Simulation summary

Task: estimate the HSE06 hybrid DFT result for tetragonal Cu2BeSiSe4 (I-42m, no. 121).
Answer: calculated least direct gap 1.75 eV

Task: estimate the HSE06 hybrid DFT result for cubic CsRbTlAsTe3 (P213, no. 198).
Answer: calculated least direct gap 1.86 eV

Experiment gives LiInTe2 (I-42d) a band gap of 1.46 eV (chalcopyrite) and a density of 4.87 g/cm³ (tetragonal).
Task: estimate the HSE06 hybrid DFT result for chalcopyrite LiInTe2 (I-42d).
Answer: calculated least direct gap 2.29 eV, density 4.72 g/cm³ and energy above competing phases -44 meV/atom

Task: estimate the HSE06 hybrid DFT result for tetragonal beryllium phosphide (I-42d, no. 122).
Answer: calculated least direct gap 1.39 eV

Q: What does HSE06 hybrid DFT give for trigonal MgPa2O6 (P-3m1, no. 164)?
A: The calculated least direct gap is 4.69 eV, the density is 8.69 g/cm³ and the energy above competing phases is 68 meV/atom.

Q: What does HSE06 hybrid DFT give for cubic Pb2AlTaO6 (Fm-3m, no. 225)?
A: The calculated least direct gap is 3.76 eV, the density is 9.91 g/cm³ and the energy above competing phases is 67 meV/atom.

Task: estimate the HSE06 hybrid DFT result for tetragonal ordered Mg0.5Hg0.25Cd0.25S (I-42m, no. 121).
Answer: calculated least direct gap 2.59 eV

Q: What does HSE06 hybrid DFT give for rhombohedral NdGd3Ge4O14 (R-3m, no. 166) (remark: 4f levels left out)?
A: The calculated least direct gap is 4.89 eV.

Task: estimate the HSE06 hybrid DFT result for Na6PdGe2S8 (P-1).
Answer: calculated least direct gap 2.95 eV and calculated band gap with spin-orbit coupling 2.92 eV

Q: What does HSE06+D3 give for 2H-chromium disulfide?
A: The calculated least direct gap is 1.08 eV, the density is 3.94 g/cm³ and the energy above competing phases is 358 meV/atom.

Q: What does HSE06 hybrid DFT give for ilmenite-type potassium metaantimonate?
A: The calculated least direct gap is 4.91 eV, the density is 4.49 g/cm³ and the energy above competing phases is -82 meV/atom.

Task: estimate the HSE06 hybrid DFT result for orthorhombic MgCoIrS4 (Imma, no. 74).
Answer: calculated least direct gap 1.57 eV and calculated band gap with spin-orbit coupling 1.50 eV

Task: estimate the r²SCANh result for tetragonal disilicon carbide (P43212, no. 96).
Answer: calculated least direct gap 2.52 eV, density 3.03 g/cm³ and energy above competing phases 478 meV/atom

As measured, Si3N4 (Fd-3m) has a band gap of 4.85 eV (powder, soft X-ray emission and absorption).
Task: estimate the HSE06 hybrid DFT result for Si3N4 (C2/m).
Answer: calculated least direct gap 5.15 eV

Q: What does HSE06 hybrid DFT give for rhombohedral In6WO12 (R-3, no. 148)?
A: The calculated least direct gap is 3.78 eV, the calculated band gap with spin-orbit coupling is 3.71 eV, the density is 7.58 g/cm³ and the energy above competing phases is 30 meV/atom.

Task: estimate the HSE06 hybrid DFT result for CoB (F-43m).
Answer: calculated least direct gap 0.74 eV

Task: estimate the r2SCAN meta-GGA result for tetragonal BeAl2SiN4 (I-4, no. 82).
Answer: calculated least direct gap 4.04 eV

Q: What does HSE06 hybrid DFT give for monoclinic Na3PaO4 (P2/c, no. 13)?
A: The calculated least direct gap is 5.28 eV.

Task: estimate the HSE06 hybrid DFT result for Ca3Mg6Si5 (P63/m).
Answer: calculated least direct gap 0.75 eV

Q: What does HSE06 hybrid DFT give for Gd3ScO6 (Cmc21)?
A: The calculated least direct gap is 5.23 eV and the calculated band gap with spin-orbit coupling is 5.21 eV.

When WS2 (R3m) is measured, the smallest direct gap is 2.06 eV (3R, 77 K, A exciton transition energy, exciton binding not added) and the density is 7.73 g/cm³ (3R).
Task: estimate the HSE06+D3 result for WS2 (R3m).
Answer: calculated least direct gap 2.50 eV, density 8.21 g/cm³ and energy above competing phases -910 meV/atom

Q: What does HSE06 hybrid DFT give for tetragonal phosphorus oxynitride (P41, no. 76)?
A: The calculated least direct gap is 7.25 eV.

Q: What does HSE06 hybrid DFT give for rhombohedral barium hexafluoroiridate(IV) (R-3, no. 148)?
A: The calculated least direct gap is 2.24 eV.

Q: What does HSE06 hybrid DFT give for monoclinic ordered AgInTe1.5S0.5 (C2, no. 5)?
A: The calculated least direct gap is 1.06 eV and the calculated band gap with spin-orbit coupling is 0.91 eV.

Task: estimate the HSE06 hybrid DFT result for SrGe2As2 (R-3m).
Answer: calculated least direct gap 0.13 eV

Task: estimate the r²SCAN+rVV10 result for Ag2HgSiTeS3 (Cm).
Answer: calculated least direct gap 0.75 eV

Task: estimate the HSE06 hybrid DFT result for rhombohedral Na3AlNb2O6 (R-3m, no. 166).
Answer: calculated least direct gap 2.59 eV

Task: estimate the HSE06 hybrid DFT result for rhombohedral CaGa2N2 (R-3m, no. 166).
Answer: calculated least direct gap 2.35 eV and calculated band gap with spin-orbit coupling 2.35 eV

Task: estimate the r²SCANh result for tetragonal Mg2ZnN2 (I4/mmm, no. 139).
Answer: calculated least direct gap 1.46 eV, density 3.99 g/cm³ and energy above competing phases 71 meV/atom

Q: What does HSE06 hybrid DFT give for trigonal Ge7Si5 (P31m, no. 157)?
A: The calculated least direct gap is 0.94 eV, the calculated band gap with spin-orbit coupling is 0.73 eV, the density is 4.16 g/cm³ and the energy above competing phases is 30 meV/atom.

Task: estimate the HSE06 hybrid DFT result for orthorhombic Ca6C3N2 (Ibca, no. 73).
Answer: calculated least direct gap 1.19 eV, density 2.39 g/cm³ and energy above competing phases 272 meV/atom

Task: estimate the HSE06 hybrid DFT result for ZnGeTeO6 (P312).
Answer: calculated least direct gap 4.07 eV